formula  symmetry  system  expt.  method  computed band-gap energy [eV]
VNO₂F₆  Cmmm  -  -  DSH  8.24
Al₄InP₄As  R3m  -2% uniaxial strain along [1-100]  -  DD-RSH-CAM+SOC  1.76
RuNiCuAl2  I4mm  +2.4% uniaxial strain along [110], other dimensions held  -  hybrid DFT (HSE06)  0.00
Cd₃PBrI₂  Pm  -0.75% uniaxial strain along [010]  -  hybrid DFT (HSE06)  2.10
Ni₄RhTa  F4̄3m  +0.75% biaxial strain in the (001) plane  -  hybrid DFT (HSE06)  0.00
AlCo₄Si₃  Im3̄m  -  -  hybrid DFT (HSE06)  0.00
Cu2SiO3  Cmc21  -  -  hybrid DFT (HSE06)  2.94
AlZn₃Sr₂  Cm  -  -  hybrid DFT (HSE06)  0.00
CuScCaTe₃  Cmcm  -  -  DFT (LDA)  0.00
Ca4Sn2SeO7  Pm  -  -  hybrid DFT (HSE06)  1.38
Zn₅CdSe₆  P3m1  -  Zn5CdSe6 (alloy, F-43m): band gap 2.43 eV (295 K, free-exciton photoluminescence)  PBE0  2.65
SnRaO₃  Pm3̄m  -  -  DFT (r2SCAN)  1.11
In₂SSe₂  Cc  -  -  DFT (PBEsol)  0.86
AlScYN₃  P3m1  -1% uniaxial strain along [0001]  -  DFT (PBEsol)  0.19
AlGa₃P₃As  Amm2  -  -  M08-HX  3.91
Ag₃Sr₂  Immm  on the lattice of Sr2Pd3  -  DFT (r2SCAN)  0.00
InB₃Sb₂As₂  Amm2  -  -  HISS  0.00
InK₃Br₄  I4/mmm  +1.2% biaxial strain in the (001) plane  -  hybrid DFT (HSE06)  3.18
Hf2ZrCN2  P3m1  -1.5% uniaxial strain along [11-20]  -  DFT (r2SCAN)  0.00
SnPdAu  Imm2  -  -  vdW-DF3-opt2  0.00
Ge₃TiO₈  P2/m  on the lattice of Ge3SiO8  -  hybrid DFT (HSE06)  3.32
SnGe  P3m1  -0.75% biaxial strain in the (11-20) plane  -  HISS  0.37
Zn₄Be₂S₂TeSe₃  C2  -  -  revPBE0  3.49
Cu₂NaKSe₂  P3̄m1  -  -  rVV10  0.00